Crystal	Symmetry	Case	expt.	Theory	Remark	Result
HfZr	-	thin (112̄0)-oriented layer, about 8 Å thick	-	PBEsol	-	a-axis length 5.054 Å; length of lattice vector b 5.494 Å; mean NN distance 2.992 Å; thickness between the outermost atoms 6.087 Å
Ta₃NbO₁₀	Amm2	N substitutional on O (NO) (site 3 of 6), 1 in 20	-	PBE0	doubtful	theoretical largest spacing between adjacent energy levels near the Fermi level 3.084 eV
Zr₂TiWSi₈	C222	-	-	PBE	-	ΔE_f -0.5 eV per atom
HfGeSi₄N₈	Pm	-	-	PBE	-	average electron effective mass 0.71 mₑ
MgZn₂O₃	P31m	neutral Mg-on-Zn antisite defect (MgZn) (site 2 of 2), 36-atom cell	MgZn2O3 (alloy, P63mc): band gap 3.99 eV (film, optical transmission)	HSEsol	-	theoretical largest spacing between adjacent energy levels near the Fermi level 3.216 eV; theoretical energy separation between the highest filled and lowest empty states 3.216 eV
BN	Fmm2	isolated sheet, 1 layer	-	LDA	-	cleavage energy 0.3 J/m2
H5AsP2O10	P-1	-	-	MACE-MPA-0+D3(BJ) (machine-learned potential)	-	ΔE_f -1.7 eV per atom
ReRh	-	thin (110)-oriented layer, about 10 Å thick ({100} on the underlying cubic axes), with Cu for the outermost Rh	-	PBE	-	DOS within ~0.2 eV of E_F 1.165 states/eV per atom
NiSi	Pmmn	(010) surface, 6.6 Å film	NiSi (Pnma): work function 4.84 eV	r2SCAN	-	work function φ 4.9 eV
rock-salt BaSe	Fm-3m	-	a = 6.6 Å (cubic, 298 K), density 5.02 g/cm³ (B1)	PBEsol	-	a-axis length 6.566 Å; density 5.075 g/cm^3; mean NN distance 3.283 Å; mean separation ⟨d⟩ between selenium and its 6 closest neighbors 3.283 Å
B20 CoGe	P213	(001) surface, 7.0 Å film	-	PBE+rVV10L	-	work function φ 4.6 eV
ferroselite (FeSe₂)	-	(010)-oriented surface, 14.5 Å film	-	r2SCAN	doubtful	surface formation energy 1.1 J/m2